Simulation summary

WMo₃S₃Se₅ in No. 156, N on the S site (site 3 of 3), x_N = 11.1%
functional: PBE+D3(BJ)
lattice parameter along the a axis: 3.221 Å
unit cell dimension c: 24.86 Å
average distance from the impurity site to the 3 nearest atoms: 2.022 Å
relative variation of the volume per atom: -1.071 %

Tl (thallium) in No. 194, Sn on a lattice site, 1/36 substitution
functional: DFT-PBEsol
electronic density of states near the Fermi level (within about 0.4 eV): 0.417 states/eV per atom

Sb₂Se₃ (antimony selenide) in No. 62, 2D form, 1L
functional: PBE0@PBE
theoretical min. direct gap: 2.029 eV
experiment: bulk Sb2Se3 (orthorhombic, Pnma): smallest direct gap 1.17 eV (298 K)

Ca₂Zr₂SO₅ in No. 31
functional: DFT-PBE
average distance between S and its 3 nearest neighbours: 2.633 Å

TaP (tantalum phosphide) in No. 109, (110) facet, 8.3-Å-thick slab
functional: DFT (r2SCAN)
IP: 4.02 eV

D1a WNi₄
functional: SevenNet-0 (machine-learned potential)
volume per atom: 11.7 Å³ per atom
experiment: volume 11.67 Å³/atom (diffraction)

SrMgHfTiO₆ in No. 47
functional: RPBE
volume per atom: 13.1 Å³ per atom

(0001)-oriented hexagonal lanthanum chloride surface in No. 176, 8.6-Å-thick slab
functional: DFT-PBEsol
theoretical bandgap: 3.99 eV
experiment: bulk LaCl3 (P63/m): optical gap 6.53 eV (10 K, luminescence excitation spectrum)